Computed values

Calculations on LaMn2Ge2 [I4/mmm] with r2SCAN meta-GGA yield a net spin moment of 0.0 μ_B/atom. As measured, it has a net moment of 0.624 μB/atom (roughly, the net moment of a noncollinear order, at 10 K, by SQUID magnetometry, on a single crystal). Calculations on NbWS3Cl [P3m1] with the study of doping limits (r2SCAN+rVV10, against HSE06's band edges) yield a p-type doping limit above the VBM of -0.59 eV and an n-type doping limit below the conduction band minimum of 0.86 eV. With G0W0@r2SCAN, with the vacuum from r2SCAN, we obtain for the (10-10) face of N3 Sb1 Si3 [P6_3mc] a quasiparticle ionisation energy (IE) from G_0W_0 of 6.29 eV and an electron affinity from one-shot GW of 3.47 eV. With r2SCAN meta-GGA, we obtain for the (110) face of Cr2 O5 V1 [Cmcm] an E_vac − E_VBM of 4.8 eV. With HSE06 hybrid DFT, we obtain for Ba2 Rb2 S2 Se1 [R-3m] a volume of 36 Å³/atom. Calculations on Ba3 Br2 H4 Na2 S1 [I4/mmm] with HSEsol yield a volume of 23 Å³/atom. With r2SCAN meta-GGA, we obtain for As1 Ba2 Pd1 [P2_1/m] a net spin moment of 0.1 μ_B/atom. With HSE06, as a correction to r2SCAN+rVV10, we obtain for the (100) surface of HgInAlS4 [I-4] (remark: a learned potential puts a cut that couldn't be used 0.06 J/m² lower) a HSE06 ionisation potential (IP) for the lowest-energy facet of 7.52 eV and a HSE06 electron affinity of 4.71 eV. With r2SCAN meta-GGA, we obtain for Cd1 In5 Rh6 [Cmmm] a mass density of 11.00 g cm⁻³, an E_compound − E_competing phases of -2 meV atom⁻¹, a cohesive energy of 4.29 eV atom⁻¹ and a total density of states (TDOS) at EF of 0.23 per eV per atom. Calculations on full-Heusler Fe2TiGe [Fm-3m] (elements: metals) with r2SCAN meta-GGA yield a minimum site-exchange energy of two unlike atoms of 2.07 eV. With HSE06 hybrid DFT, we obtain for Mg1 O3 Zn2 [Immm] a computed minimum direct band gap of 4.31 eV. Measurements on Mg1 O3 Zn2 (alloy, P63mc) find a band gap of 3.99 eV (film, optical transmission). With HSE06 hybrid DFT, we obtain for F21 H16 In2 K1 Mg1 N4 Zn6 [P1] a computed minimum direct band gap of 4.93 eV and a bandgap calculated with spin–orbit coupling (SOC) of 4.69 eV.